Computed values

rhodium monoboride (112̄1) surface [#187]; r2SCAN+rVV10; WF 4.8 eV
Pd4P [P-421c], (102) surface; DFT-r2SCAN; WF 5.0 eV
B33 ZrAl (130) surface; DFT-r2SCAN; WF 4.1 eV
Ra3ScPo2S3 [P4/nmm], (001) surface; r2SCAN+rVV10; WF 3.9 eV
Th₄B (111) surface [#221]; r2SCAN+rVV10; WF 3.4 eV
RhPtGe (301) surface [#62]; DFT-r2SCAN; WF 4.9 eV
bcc beryllium (321) surface; DFT-r2SCAN; WF 4.8 eV; vs lab value: Be (P63/mmc): work function = 4.98 eV (thermionic)
Y2Rh3Ge [R-3m], (01-12) surface, another cut; r2SCAN+rVV10; WF 3.8 eV
MgGa (130) surface [#88]; DFT-r2SCAN; WF 3.9 eV
BaAg₂Ge₂ (103) surface [#139]; DFT-r2SCAN; WF 3.5 eV
SrAu₃Ge (100) surface [#129]; DFT-PBE; WF 4.1 eV
Ca3Al2Si6 [P-3m1], (01-11) surface; DFT-r2SCAN; WF 3.9 eV
Ba₂La₂Rh₇ (0001) surface [#164]; DFT-PBE; WF 1.8 eV
Ca₂CuSi₂ (010) surface [#63]; DFT-r2SCAN; WF 2.7 eV
Ir2BeSi [Fm-3m], (110) surface; DFT-PBE; WF 5.3 eV
AlB2-type ThAl₂ (101̄1) surface; r2SCAN+rVV10; WF 4.0 eV
BaCu (0001) surface [#166]; DFT-r2SCAN; WF 2.5 eV; vs lab value: BaCu (P63/mmc): work function = 2.5 eV
CsCu2Se2 [I4/mmm], (101) surface; DFT-PBE; WF 4.5 eV
W₅B₂ (061) surface [#65]; DFT-r2SCAN; WF 4.9 eV
CsLiIr₄Ge₄ (001) surface [#123]; DFT-PBE; WF 1.1 eV
La₃Si (101) surface [#139]; DFT-PBE; WF 2.7 eV
LaCoSn₂ (001) surface [#63], spin-unpolarized; r2SCAN+rVV10; WF 4.1 eV
NbRhSb (100) surface [#62]; r2SCAN+rVV10; WF 3.6 eV
AlB2-type magnesium diboride (101̄1) surface [#191]; DFT-r2SCAN; WF 3.5 eV
CaBi₂ (021) surface [#63]; DFT-PBE; WF 4.0 eV
WTc₆Pt (110) surface [#225]; r2SCAN+rVV10; WF 4.5 eV
BaPd2As2 [P4/mmm], (001) surface; DFT-r2SCAN; WF 2.0 eV
MAB phase Mo₂AlB₂ (010) surface [#65]; r2SCAN+rVV10; WF 4.3 eV
BiTh₂N₂ (103) surface [#139]; r2SCAN+rVV10; WF 3.3 eV
Ac₃Sn (111) surface [#221]; DFT-PBE; WF 3.0 eV
CsCl-type ZrOs (110) surface; DFT-PBE; WF 4.3 eV
Ba₂PdBi (110) surface [#225]; DFT-r2SCAN; WF 2.4 eV